Simulation summary

Task: estimate the EAM (force field) result for L12 Pt3Fe (remark: not the ground state).
Answer: bulk elastic modulus 275 GPa

Task: estimate the PET-OMat-S (machine-learned potential) result for TiVHfN3 [P3m1].
Answer: bulk elastic modulus 238 GPa

Q: What does DFT-PBEsol give for InGaS2 [P4/mmm]?
A: The bulk elastic modulus is 73 GPa.

Task: estimate the SevenNet-0 (machine-learned potential) result for cubic gallium antimonide.
Answer: bulk elastic modulus 41 GPa
Experiment gives GaSb (F-43m) a bulk modulus of 56.2 GPa (300 K, from elastic constants).

Q: What does MACE-MPA-0 (machine-learned potential) give for NiNbSi [F-43m]?
A: The bulk elastic modulus is 176 GPa.

Task: estimate the DFT (LDA) result for Ni [Fm-3m].
Answer: bulk elastic modulus 252 GPa
When Ni (Fm-3m) is measured, the bulk modulus is 186 GPa (fcc).

Task: estimate the PET-OMat-S (machine-learned potential) result for NiPdCo2 [Pmmm].
Answer: bulk elastic modulus 177 GPa

Q: What does DFT-PBEsol give for WSiC2 [P3m1]?
A: The bulk elastic modulus is 244 GPa.

Task: estimate the PET-OMat-S (machine-learned potential) result for MnFeScSrO6 [R3].
Answer: bulk elastic modulus 143 GPa

Q: What does PET-MAD-S 1.6 (machine-learned potential) give for Hf8C5 [R-3m]?
A: The bulk elastic modulus is 139 GPa.

Q: What does DFT-PBEsol give for LiI (lithium iodide) [P63mc]?
A: The bulk elastic modulus is 16 GPa.
As measured, LiI (rocksalt, Fm-3m) has a bulk modulus of 17.2 GPa (298 K, isothermal, from compiled compressibilities).

Task: estimate the DFT-PBEsol result for CdMnC2O6 [R-3] (fixed MnFeC2O6 cell).
Answer: bulk elastic modulus 167 GPa

Q: What does DFT-PBEsol give for NbGaC2 [P63mc]?
A: The bulk elastic modulus is 158 GPa.

Task: estimate the DFT-PBE result for In2PAs [P3m1].
Answer: bulk elastic modulus 53 GPa

Task: estimate the PET-OMAD-S (machine-learned potential) result for AlScYN3 [C2/m].
Answer: bulk elastic modulus 173 GPa

Q: What does DFT-PBE give for AlSb [F-43m]?
A: The bulk elastic modulus is 49 GPa.
Measurements on it find a bulk modulus of 59.2 GPa.

Q: What does SevenNet-l3i5 (machine-learned potential) give for Ni2Pd2GeSi [P-6]?
A: The bulk elastic modulus is 174 GPa.

Task: estimate the DFT-PBEsol result for YCu2Lu [Fm-3m].
Answer: bulk elastic modulus 83 GPa

Task: estimate the SevenNet-l3i5 (machine-learned potential) result for AlSc2N3 [I4/mmm].
Answer: bulk elastic modulus 215 GPa

Q: What does DFT-r2SCAN give for S (sulfur) [P3221] (remark: doubtful: it relaxed to a cell whose proportions differ from the given one's by over 8%)?
A: The bulk elastic modulus is 12 GPa.
Measurements on S (Fddd) find a bulk modulus of 7.8 GPa (298 K).

Task: estimate the PET-OMat-S (machine-learned potential) result for ZnHgCdSe3 [P3m1].
Answer: bulk elastic modulus 46 GPa

Q: What does DFT-PBEsol give for Zn2SSe [R3m]?
A: The bulk elastic modulus is 71 GPa.

Task: estimate the DFT-PBE result for Ga3InO6 [R3].
Answer: bulk elastic modulus 179 GPa

Q: What does DFT-r2SCAN give for cubic Laves phase Ir2Th?
A: The bulk elastic modulus is 217 GPa.

Q: What does PET-OMAD-S+D3(BJ) (machine-learned potential) give for InAlPBi [Pm]?
A: The bulk elastic modulus is 56 GPa.

Task: estimate the DFT-PBEsol result for HfN (hafnium nitride) [F-43m].
Answer: bulk elastic modulus 209 GPa
When HfN (Fm-3m) is measured, the bulk modulus is 260 GPa.

Q: What does PET-OMat-S (machine-learned potential) give for Fe2PtNi [P2/m]?
A: The bulk elastic modulus is 165 GPa.

Task: estimate the PET-OMat-S (machine-learned potential) result for CuHgSTe [R3m].
Answer: bulk elastic modulus 50 GPa

Task: estimate the PET-OMat-S+D3(BJ) (machine-learned potential) result for ScLuCl6 [R3].
Answer: bulk elastic modulus 15 GPa

Q: What does MACE-MPA-0 (machine-learned potential) give for LuScO3 [R-3c]?
A: The bulk elastic modulus is 136 GPa.

Task: estimate the EAM (force field) result for NiPd3Co2Fe2 [P2/m].
Answer: bulk elastic modulus 170 GPa

Task: estimate the MACE-MPA-0 (machine-learned potential) result for MoVSi4 [F222].
Answer: bulk elastic modulus 217 GPa